Calculated properties

| crystal | space group | case | functional | remark | result | observed |
|---|---|---|---|---|---|---|
| Ta₂Nb₅V₅ | P2/c, #13 | superlattice with a 2 + 2 repeat | DFT-r2SCAN | - | volume 16.1 Å³ per atom | - |
| 2H-GaAs | - | - | DFT-HSE06 | - | calculated band gap 1.34 eV | GaAs (F-43m): band gap = 1.42 eV (300 K) |
| Ba₄SbBiO | I4mm, #107 | - | MACE-MPA-0 (machine-learned potential) | - | elastic constant C44 12.12 GPa; Poisson's ratio (Hill average) 0.255; longitudinal speed of sound in a polycrystal 2.941 km/s; transverse speed of sound in a polycrystal 1.686 km/s; elastic Debye temperature 165.2 K | - |
| Y₂Pt₄PbGe | P3̄m1, #164 | superlattice with a 1 + 1 repeat | SCAN | - | density of states within about 0.4 eV of the Fermi level 0.429 states/eV per atom | - |
| VMoGe₄ | Cmme, #67 | superlattice with a 2 + 2 repeat | DFT-PBEsol | - | elastic Debye temperature 528.6 K | - |
| ordered Ba₀.₅Sr₀.₅AuSi | P6̄m2, #187 | superlattice with a 3 + 3 repeat | DFT-r2SCAN | - | volume 25.8 Å³ per atom | - |
| InBiTeSe | P3m1, #156 | superlattice with a 3 + 3 repeat | PET-OMAD-S+D3(BJ) (machine-learned potential) | - | shear modulus (Hill average) 16.81 GPa; Young's modulus (Hill average) 44.90 GPa; Poisson's ratio (Hill average) 0.336; longitudinal speed of sound in a polycrystal 2.933 km/s; transverse speed of sound in a polycrystal 1.459 km/s; elastic Debye temperature 160.8 K | - |
| cubic SrF₂ | Fm3̄m, #225 | - | r2SCAN+rVV10 | - | calculated band gap 7.52 eV | - |
| RbCN | R3m, #160 | - | DFT-PBEsol | - | volume 21.2 Å³ per atom | - |
| BSe | - | two-dimensional crystal, bilayer, one layer rotated by 180°, Se directly above Se | HISS | - | calculated smallest direct gap 4.540 eV | - |
| ordered FrZn₀.₅Cd₀.₅As | P6̄m2, #187 | superlattice with a 1 + 1 repeat | HSE12s | - | volume 34.6 Å³ per atom | - |
| LiPd₄In | F4̄3m, #216 | - | DFT-PBEsol | - | volume 16.5 Å³ per atom | - |
| Co₈NiPd | Pmmn, #59 | superlattice with a 2 + 2 repeat | DFT-PBEsol | - | volume 10.9 Å³ per atom | - |
| Cs₂MoBr₆ | P3̄m1, #164 | - | PET-OMat-S (machine-learned potential) | - | volume 37.9 Å³ per atom | - |
| Nb4PdIn | Cmmm | - | BEEF-vdW | doubtful: it includes the strain energy of another functional's geometry | formation energy -0.16 eV per atom | - |
| CrFeNi₈ | P4/m, #83 | superlattice with a 1 + 1 repeat | SCAN | - | magnetic moment 1.09 μB per atom | - |
| Rb₄ZnCdPbSn | Cm, #8 | - | DFT-HSE06 | - | mean distance from Rb to its 15 nearest neighbours 4.194 Å | - |
| ZrNb₂Cd | P4₂/mmc, #131 | - | DFT-r2SCAN | - | formation energy 0.11 eV per atom | - |
| RhSnS | P21/c | - | DFT-r2SCAN | - | formation energy -0.61 eV per atom | - |
| ordered Sc₀.₅In₀.₅N | Pmm2, #25 | superlattice with a 3 + 3 repeat | DFT-PBEsol | - | hole mass (harmonic mean over directions) 0.556 m_e; shear modulus (Hill average) 47.00 GPa; Young's modulus (Hill average) 127.0 GPa; Poisson's ratio (Hill average) 0.351; longitudinal speed of sound in a polycrystal 6.237 km/s; transverse speed of sound in a polycrystal 2.991 km/s | - |
| Cd3MgSe4 | R3m | - | evGW0@r2SCAN | - | calculated band gap 2.07 eV | - |
| L12 TiIr3 | Pm-3m | - | MACE-MPA-0 (machine-learned potential) | - | volume 14.6 Å³ per atom | volume = 14.36 Å³/atom (diffraction) |
| ordered Ba₁.₅Sr₁.₅SnO | R3̄m, #166 | superlattice with a 2 + 2 repeat | BEEF-vdW | - | formation energy -1.51 eV per atom | - |
| La₂TeSO₂ | Aem2, #39 | superlattice with a 2 + 2 repeat | DFT-PBEsol | - | density of states within about 0.4 eV of the Fermi level 0.059 states/eV per atom | - |